First-principles data

defect chalcopyrite mercury gallium selenide was studied in r2SCAN+rVV10, where its ρ$_{calc}$ equals 6.08 g/cm3, its ΔE vs. competing phases equals -28 meV/atom and its atomization energy per atom equals 3.10 eV per atom. As measured, it has a density of 6.18 g/cm³ (defect chalcopyrite). ordered Mn$_{3}$Ge$_{0.125}$Si$_{0.875}$O$_{4}$F$_{2}$ (Cm, #8) was studied in r2SCAN+U, where its formation energy from the elements equals -2.63 eV per atom. ScNi$_{2}$BiO$_{6}$ (R3, #146) was studied in r²SCAN, where its ρ$_{calc}$ equals 6.89 g/cm3, its ΔE vs. competing phases equals 59 meV/atom and its atomization energy per atom equals 5.03 eV per atom. Within r²SCAN, Cu$_{7}$S$_{4}$ (Pnma, #62) is found to have a mean atomic volume of 15.2 A^3/atom. Measurements on it find a volume of 15.48 Å³/atom (diffraction). Within r2SCAN+rVV10, InGe2Bi (I-42d) is found to have a total magnetic moment per atom of 0.00 Bohr magnetons per atom. SrTeO4 (Pbcn) was studied in HSE06, where its calculated electronic band gap equals 4.32 eV. InSbSe (Pm, #6) was studied in HSE06 with spin-orbit coupling, where its ΔE$_{g}$ (smallest vertical gap minus band gap, HSE06 with SOC) equals 0.31 eV and its spin–orbit lowering of the HSE06 gap E$_{g}$ equals 0.07 eV. Within r²SCAN, Al$_{6}$Co$_{5}$Mn(100) (Cmmm, #65) is found to have a γ$_{surf}$ of 2.08 J/m2.